Computed values

monoclinic ordered In₀.₄Al₀.₂Ga₀.₄P₀.₈As₀.₂ (Cm, no. 8), uniaxially strained by -2.4% along [100] by vdW-DF2 → calculated band gap 0.97 eV
hexagonal ordered Si₀.₅Sn₀.₅ (P6₃mc, no. 186), (0001) in-plane biaxial strain of +2% by WC → energy relative to the unstrained cell 9.277 meV/atom, mean in-plane stress, positive in tension 2.561 GPa
rhombohedral Cr₂TiZr₂N₅ (R3m, no. 160) by MACE-MPA-0 (machine-learned potential) → shear modulus (Hill average) 109.8 GPa, Young's modulus (Hill average) 284.2 GPa, elastic constant C11 371.2 GPa, elastic constant C12 155.8 GPa, elastic constant C13 166.0 GPa, elastic constant C33 360.2 GPa
orthorhombic Li₂SiTe₃ (Imm2, no. 44) by GGA-PBEsol → formation energy -0.47 eV per atom
trigonal Hf₄SnS₉Se (P3m1, no. 156), under an applied pressure of 4 GPa by r2SCAN+D3(BJ) → hole mass (harmonic mean over directions) 0.329 m_e
hexagonal Ti₄InCN₂ (P6̄m2, no. 187) by AM05 → density of states within about 0.2 eV of the Fermi level 0.466 states/eV per atom
Zr2TaNi4Si4 (Imm2) by MACE-MPA-0 (machine-learned potential) → volume 13.9 Å³ per atom
Y3SiN (Cmcm), +0.5% biaxial strain in the (001) plane by r²SCAN → volume 21.1 Å³ per atom
rhombohedral Sn₂SBr₂ (R3̄m, no. 166) by BEEF-vdW → hole mass (harmonic mean over directions) 0.586 m_e, shear modulus (Hill average) 8.22 GPa, Young's modulus (Hill average) 21.43 GPa, elastic constant C11 43.05 GPa, elastic constant C12 13.85 GPa
tetragonal CsRbIrCl₄Br₂ (I4̄m2, no. 119) by PET-OMat-S (machine-learned potential) → bulk modulus 10 GPa
triclinic C₄₀H₂₄S₂ (P1̄, no. 2), under an applied pressure of 1 GPa by r2SCAN-L → calculated smallest direct gap 0.723 eV; vs experimental value: C40H24S2 (P-1): optical gap 1.81 eV (film, UV-vis absorption onset)
orthorhombic Sr₂In₂Se₅ (Ima2, no. 46) by GGA-PBEsol → volume 29.1 Å³ per atom
hexagonal LiAlO₂ (P6₃/mmc, no. 194) by r²SCAN → hole mass (harmonic mean over directions) 1.183 m_e
monoclinic C₆Cl₆ (P2₁/c, no. 14), +1% biaxial strain in (100), no Poisson relaxation by r2SCAN+D3(BJ)-ATM → electron effective mass 0.80 electron masses
rhombohedral AlMo (R3̄m, no. 166) by r²SCAN → density of states within about 0.4 eV of the Fermi level 0.612 states/eV per atom, energy relative to the C2/m structure 152.8 meV/atom
A-type Y₂O₃ by LDA+SOC → bulk modulus 163 GPa; vs experimental value: Y2O3 (Ia-3): bulk modulus 143 GPa
rhombohedral YPd₄Cu₂Si (R3̄m, no. 166) by v2-sregTM → density of states within about 0.2 eV of the Fermi level 0.470 states/eV per atom
monoclinic ordered In₀.₂₅Ga₀.₇₅P₀.₅Sb₀.₅ (Cc, no. 9) by r²SCAN → formation energy -0.26 eV per atom
trigonal ordered Si₁.₅Sn₀.₅C (P3m1, no. 156) by GGA-PBEsol → volume 15.1 Å³ per atom
monoclinic ordered ZnS₀.₆Se₀.₄ (Cm, no. 8) by GGA-PBEsol → volume 20.5 Å³ per atom
orthorhombic Na₂CdBr₄ (Cmmm, no. 65), uniaxially strained by -0.75% along [001] by rSCAN → median energy of the optical transitions 8.794 eV, energy relative to the unstrained cell 0.221 meV/atom, uniaxial stress, positive in tension -0.297 GPa
alpha-UO3 (P-3m1) by GGA-PBEsol → formation energy -2.99 eV per atom; vs experimental value: UO3 (β, orthorhombic): formation enthalpy -291.8 kcal/mol
SrMg2As2O8 (P-3) by AM05 → volume 16.0 Å³ per atom
SnInBiTe₄, nanosheet by GGA-PBEsol → lattice constant a 4.319 Å, mean distance to the nearest neighbour 3.016 Å, height between the outermost atoms 10.83 Å, shortest distance from Bi to its first shell of neighbours 3.030 Å, longest distance from Bi to its first shell of neighbours 3.233 Å
monoclinic Cr₃W₆Mo₂ (C2/m, no. 12) by GGA-PBEsol → density of states within about 0.4 eV of the Fermi level 0.721 states/eV per atom
monoclinic Si₂H₄O₂SSe (Pc, no. 7), under an applied pressure of 1 GPa by optB88-vdW → hole mass (harmonic mean over directions) 2.855 m_e
cubic Co₂AlGe (Fm3̄m, no. 225) by RPA@PBEsol (remark: doubtful: it includes the strain energy of another functional's geometry) → formation energy -0.24 eV per atom
Kr (P63/mmc) by TASK → electron effective mass 0.54 electron masses; vs experimental value: Kr (solid, Fm-3m): electron mass 0.5 m_e (from Wannier series of methyl iodide impurity, impurity absorption spectra)
monoclinic CuZnGaSe₃ (Cm, no. 8), 57% unlike-species pairs, Cm ordering by B3LYP (remark: doubtful: it includes the strain energy of another functional's geometry) → energy relative to the Cm order with 71% unlike pairs 30.73 meV/atom
monoclinic Y₄Co₂Sn₅ (C2/m, no. 12) by GGA-PBEsol → formation energy -0.67 eV per atom
trigonal BePb₅S₄Te₂ (P3m1, no. 156) by GGA-PBEsol → electron effective mass 0.40 electron masses
tetragonal Cu₄Zn₅ (I4/mmm, no. 139), (001) in-plane biaxial strain of +2% by r²SCAN → lattice constant a 8.310 Å, lattice constant c 3.332 Å, density 8.388 g/cm³, mean distance to the nearest neighbour 2.546 Å, shortest distance from Zn to its first shell of neighbours 2.542 Å, longest distance from Zn to its first shell of neighbours 2.880 Å